Calculated properties

Calculations on antarcticite (CaCl2·6H2O) with r2SCAN + spin-orbit coupling yield an electronic band gap at the r2SCAN+SOC level of 5.56 eV. With r2SCAN + spin-orbit coupling, we obtain for the barium zirconium oxide BaZrO3 (Imma) an electronic band gap at the r2SCAN+SOC level of 3.71 eV. In experiments on BaZrO3 (cubic perovskite, Pm-3m), the band gap is 4.8 eV (powder, UV-visible spectroscopy). Calculations on the sodium silver gallium sulfide NaAgGa2S4 (I-4) with r2SCAN + spin-orbit coupling yield an electronic band gap at the r2SCAN+SOC level of 2.21 eV. With r2SCAN + spin-orbit coupling, we obtain for C15H13NO (Cc) an electronic band gap at the r2SCAN+SOC level of 3.01 eV.